DFT results

| crystal | space group | system | theory | result | experiment |
|---|---|---|---|---|---|
| hexagonal BP | No. 187 | - | GFN1-xTB (tight binding) | volume 15.9 Å³ per atom | BP (F-43m): volume = 11.77 Å³/atom (diffraction) |
| monoclinic S2Se5TeW4 | No. 8 | - | optB88-vdW | formation energy -0.58 eV per atom | - |
| monoclinic Cd6S3SeTe2 | No. 5 | strained +3.6% in shear between [100] and [010] | HSE06 hybrid DFT | calculated smallest direct gap 1.369 eV; energy relative to the unstrained cell 2.672 meV/atom; shear stress 0.819 GPa | - |
| tetragonal GeSi7Ta2W2 | No. 107 | - | HSEsol | calculated band gap 0.00 eV | - |